orthorhombic K3InP2 (#72) | r²SCAN+rVV10 (remark: without LO-TO splitting) | highest phonon wavenumber at q = 0 (without LO–TO splitting): 275 cm^-1
triclinic Sr5Se7 (#2) | r²SCAN+rVV10 (remark: without LO-TO splitting) | highest phonon wavenumber at q = 0 (without LO–TO splitting): 255 cm^-1
orthorhombic calcium ethanedioate (#53) | r²SCAN (remark: without LO-TO splitting) | highest phonon wavenumber at q = 0 (without LO–TO splitting): 1721 cm^-1
tetragonal MgZrN2 (#141) | r²SCAN (remark: without LO-TO splitting) | highest phonon wavenumber at q = 0 (without LO–TO splitting): 557 cm^-1
CsLi2(OH)3 (P21/m) | r²SCAN (remark: without LO-TO splitting) | highest phonon wavenumber at q = 0 (without LO–TO splitting): 3822 cm^-1
monoclinic NiCo(TeO3)2 (#5) | r²SCAN+U (remark: without LO-TO splitting) | highest phonon wavenumber at q = 0 (without LO–TO splitting): 732 cm^-1
La2Ti2O7 (P21) | r²SCAN (remark: without LO-TO splitting) | highest phonon wavenumber at q = 0 (without LO–TO splitting): 795 cm^-1
triclinic MgFeF6 (#2) | r²SCAN+U (remark: without LO-TO splitting) | highest phonon wavenumber at q = 0 (without LO–TO splitting): 620 cm^-1
tetragonal In2SnS (#122) | r²SCAN+rVV10 (remark: without LO-TO splitting) | highest phonon wavenumber at q = 0 (without LO–TO splitting): 232 cm^-1
rhombohedral LaAgO2 (#166) | r²SCAN (remark: without LO-TO splitting) | highest phonon wavenumber at q = 0 (without LO–TO splitting): 575 cm^-1
InSeS (P21/c) | r²SCAN+rVV10 (remark: without LO-TO splitting) | highest phonon wavenumber at q = 0 (without LO–TO splitting): 345 cm^-1
monoclinic CoInF5 (#15) | r²SCAN+U (remark: without LO-TO splitting) | highest phonon wavenumber at q = 0 (without LO–TO splitting): 589 cm^-1
BaCa2V2O8 (R-3) | r²SCAN (remark: without LO-TO splitting) | highest phonon wavenumber at q = 0 (without LO–TO splitting): 870 cm^-1
MnGaGe (P4/nmm) | r²SCAN (remark: without LO-TO splitting) | highest phonon wavenumber at q = 0 (without LO–TO splitting): 249 cm^-1
tetragonal ordered Hf0.5Zr0.5O2 (#88) | r²SCAN (remark: without LO-TO splitting) | highest phonon wavenumber at q = 0 (without LO–TO splitting): 712 cm^-1
copper monobromide-IV | r²SCAN+rVV10 (remark: without LO-TO splitting) | highest phonon wavenumber at q = 0 (without LO–TO splitting): 172 cm^-1; vs experiment: CuBr (F-43m): highest zone-centre phonon = 138 cm⁻¹ (single crystal, 80 K, Raman)
Sc4ZrN4 (I4/m) | r²SCAN (remark: without LO-TO splitting) | highest phonon wavenumber at q = 0 (without LO–TO splitting): 541 cm^-1
PbS3 (P21/m) | r²SCAN+rVV10 (remark: without LO-TO splitting) | highest phonon wavenumber at q = 0 (without LO–TO splitting): 712 cm^-1
tetragonal AgHg2GaSe4 (#121) | r²SCAN+rVV10 (remark: without LO-TO splitting) | highest phonon wavenumber at q = 0 (without LO–TO splitting): 239 cm^-1
orthorhombic K2PdP2 (#63) | r²SCAN+rVV10 (remark: without LO-TO splitting) | highest phonon wavenumber at q = 0 (without LO–TO splitting): 503 cm^-1
Sr2NdTaO6 (P21/c) | r²SCAN (remark: without LO-TO splitting) | highest phonon wavenumber at q = 0 (without LO–TO splitting): 780 cm^-1
orthorhombic Sr3TaAs3O (#62) | r²SCAN+rVV10 (remark: without LO-TO splitting) | highest phonon wavenumber at q = 0 (without LO–TO splitting): 676 cm^-1
monoclinic magnesium gallium sulfide (#15) | r²SCAN (remark: without LO-TO splitting) | highest phonon wavenumber at q = 0 (without LO–TO splitting): 450 cm^-1
Pt3In7 (Im-3m) | r²SCAN (remark: without LO-TO splitting) | highest phonon wavenumber at q = 0 (without LO–TO splitting): 185 cm^-1